Computed values

Sr5Hg3 (I4/mcm) by r2SCAN meta-GGA → incompressibility 24 GPa
orthorhombic calcium bismuth tantalate by r2SCAN meta-GGA → total magnetic moment per atom 0.00 μB per atom
K2CoO2 (P21/c) by HSE06 hybrid DFT → calculated smallest valence-to-conduction band separation at the same k-point 3.64 eV
NbPdTe2 (P2_1/c), scheme: MBD-FI, parts: layers by HSE06+TS (on r²SCAN+rVV10's structures) → HSE06+TS exfoliation energy 31.8 meV/Å²
CaAu3Sn2 (C2/m) by r2SCAN meta-GGA → total magnetic moment per atom 0.00 μB per atom
Ba6Sc2Ga4O15 (Cc) by DD-RSH-CAM with spin-orbit coupling → calculated VBM–CBM gap 6.43 eV
Ge4TeS3 (Pmn21), (210) surface by r²SCAN+rVV10 → electron affinity (semilocal DFT) 4.06 eV, ionisation potential from a semi-local functional 4.78 eV
Tm7TiTa8C16 (P-1) by GGA-PBEsol (remark: 4f moments left out) → total magnetic moment per atom 0.00 μB per atom
beta-cadmium diphosphide (P4_32_12), Ag_{i} center by r2SCAN meta-GGA → relaxation volume of one Ag interstitial 11.8 Å3, M_tot(host cell + one Ag atom) − M_tot(host cell) 0.00 μ_B
Hg12Cd11AuO24 (C2/m) by r2SCAN meta-GGA (remark: the magnetic order is undecided) → maximum local magnetic moment 0.45 μ_B, saturation magnetization 0.02 T, absolute DOS spin polarization at EF 70 %, energy of the lowest non-ferromagnetic order relative to the ferromagnetic state 0.0 meV per magnetic atom
cobalt monoboride (CoB) (Pnma) by the RPA on the volume (on r²SCAN's orbitals) → V0 (RPA) 7.79 Å^3/atom [lab value: volume 7.86 Å³/atom (diffraction)]
SrNi2Pt3 (21-32) (P6/mmm) by r2SCAN meta-GGA → surface energy σ 1.71 J/m2
Y5ZrN6 (C2/m) by r2SCAN meta-GGA → rigidity modulus 138 GPa, elastic modulus 331 GPa
Cu10Hg3Zn2Sn5S20 (C2) by HSE06 hybrid DFT → calculated VBM–CBM gap 0.98 eV
KTh2V3O12 (C2/c) by r²SCAN+U → volume per atom 14.6 Å^3/atom
β-sodium metagallate by HSE06 hybrid DFT → calculated VBM–CBM gap 4.66 eV
Th2S3-type dititanium trioxide by r²SCAN for the defects, against the other code's G0W0 band edges → p-type pinning energy E_pin(p) − E_VBM(G₀W₀) -1.24 eV, n-type doping limit below the G0W0 CBM -0.97 eV
Mg2RhIn5 (P4/mmm) by r2SCAN meta-GGA → volume per atom 22.4 Å^3/atom
MoSCl (F-43m), H_{i} center by the study of a defect (r²SCAN+rVV10, against HSE06's band edges) → E_form (mid-gap Fermi level, growth conditions favoring the defect) 1.99 eV
CsTl3Sn (Cmcm) by r2SCAN meta-GGA → volume per atom 36.3 Å^3/atom
ordered Mg1.5Zn0.5Au (P-3m1) by r2SCAN meta-GGA → crystal density 8.45 g/cm^3, energy above the convex hull of competing phases 20 meV per atom, cohesive energy Ec 2.70 eV atom⁻¹, total DOS at the Fermi energy 0.26 per eV per atom
La2ZnAs4 (I-4m2) by r²SCAN+rVV10 → enthalpy of formation -1.09 eV atom⁻¹
cubic antiperovskite Ca3AsN by r²SCAN+rVV10 → total magnetic moment per atom 0.00 μB per atom
MgAl2Se4 (100) (I-4) by r²SCAN+rVV10 → surface energy σ 0.73 J/m2